1. rhombohedral ordered Ta0.2Nb0.8N (R-3m): SevenNet-0 (machine-learned potential) (remark: without LO-TO splitting) highest optical phonon frequency at Γ 601 1/cm
2. orthorhombic GeO8Si2Sn (Imm2), under uniaxial strain of +0.5% in the [010] direction: PBEsol harmonic mean of the directional hole effective masses 1.339 m_0, E_strain 0.248 meV per atom, σ (uniaxial, tension positive) 2.063 GPa
3. orthorhombic intermetallic Fe2RuPd2Ni3 (Pmm2), biaxial ε∥ = -1.5%, (010) plane: PBE volume per atom 12.6 Å³ per atom
4. Sn2Ge2Se5S3, sheet, -1.2% biaxial strain in its plane: LDA (remark: doubtful) IP 6.07 eV
5. Ni4P3S5 (R3): SCAN density of states N(E) averaged over approximately EF ± 0.4 eV 0.541 states/eV per atom
6. rhombohedral indium scandium zinc oxide (InScZnO4) (R3m), biaxial ε∥ = -0.8%, (11-20) plane: PBEsol a 3.387 Å, unit-cell parameter c 26.22 Å, density ρ 5.485 g cm⁻³, avg. NN distance rNN 2.021 Å, shortest center-to-vertex distance in the O coordination polyhedron 1.962 Å, maximum distance from O to its first-shell neighbors 2.238 Å
7. LaNi2P2 (I4/mmm), -1% uniaxial strain along [110]: PBEsol calculated band gap 0.00 eV [experiment: unstrained LaNi2P2 (I4/mmm): band gap = 0 eV (a metal, no gap)]
8. Cs4MgAs2Cl12 (R-3m), -0.5% biaxial strain in the (10-10) plane: PBEsol (remark: doubtful) electron band mass 0.53 m_0
9. monoclinic hafnium vanadium oxide (HfVO4) (P21), ISPIN = 1: PBE a 4.945 Å, lattice constant b 5.048 Å, unit-cell parameter c 5.085 Å, density ρ 7.792 g cm⁻³, avg. NN distance rNN 1.978 Å
10. Sc2O3 (R3m), +2.4% uniaxial strain along [11-20], other dimensions held: rigid-ion Morse (force field) E_strain 6.252 meV per atom, σ (uniaxial, tension positive) 6.371 GPa
11. luzonite-type InGa3P4 (P-43m): LDA calculated band gap 1.13 eV
12. NaLiV2O6 (C2/c), -1% biaxial strain in the (001) plane: PET-OMat-S (machine-learned potential) volume per atom 14.2 Å³ per atom [experiment: unstrained NaLiV2O6 (C2/c): volume = 13.27 Å³/atom (diffraction)]
13. rhombohedral STeV (R3m), 2 GPa: PBE+D3(BJ) a 3.316 Å, unit-cell parameter c 17.94 Å, density ρ 6.139 g cm⁻³, avg. NN distance rNN 2.446 Å, average of the 3 shortest interatomic distances from the V site 2.327 Å
14. Mn2Co3Ni3 (P-4m2): PET-OMat-S (machine-learned potential) E_f -0.02 eV atom⁻¹
15. K2Hg3Ge2S8 (C2), +1.12% shear strain between [001] and [010]: PBE0@PBE calculated direct gap Eg,dir 3.725 eV
16. Ti4C3N (Pm-3m), -1.5% uniaxial strain along [001]: PET-MAD-S 1.6 (machine-learned potential) E_strain 3.616 meV per atom, σ (uniaxial, tension positive) -7.862 GPa
17. rhombohedral ordered Ge0.5Si0.5N (R3m), (0001) biaxial strain, ε∥ = +2%, ε⊥ = 0: MACE-MPA-0+D3(BJ) (machine-learned potential) E_strain 10.01 meV per atom, avg. in-plane stress (+ = tension) 5.947 GPa
18. PtS4Se2Sn2, sheet, isotropic in-plane strain of +0.8%: PBEsol calculated direct gap Eg,dir 1.657 eV
19. monoclinic indium vanadium nitride (In3V3N8) (Pm), biaxial ε∥ = +1.2%, (001) plane: PBE volume per atom 15.1 Å³ per atom
20. monoclinic titanium platinum palladium silicide (TiPt2PdSi4) (Pm): TPSS density of states N(E) averaged over approximately EF ± 0.2 eV 0.563 states/eV per atom
21. monoclinic intermetallic PtNi3Al4 (Pm): PBEsol E_f -0.69 eV atom⁻¹
22. tetragonal strontium hafnium titanium oxide (Sr2HfTiO6) (P4/mmm), under uniaxial strain of +0.5% in the [110] direction: PBEsol a 5.665 Å, unit-cell parameter c 4.029 Å, density ρ 6.390 g cm⁻³, avg. NN distance rNN 2.143 Å, shortest center-to-vertex distance in the Hf coordination polyhedron 2.014 Å, maximum distance from Hf to its first-shell neighbors 2.065 Å
23. L10 CoNi (P4/mmm): LDA magnetic moment 1.15 Bohr magnetons per atom [experiment: CoNi (Fm-3m): saturation moment per atom = 1.2 μB (extrapolated to 0 K and infinite field, magnetic induction)]
24. monoclinic manganese zinc sulfide (MnZnS2) (Cm), biaxial ε∥ = -2%, (010) plane: PBEsol magnetic moment 0.00 Bohr magnetons per atom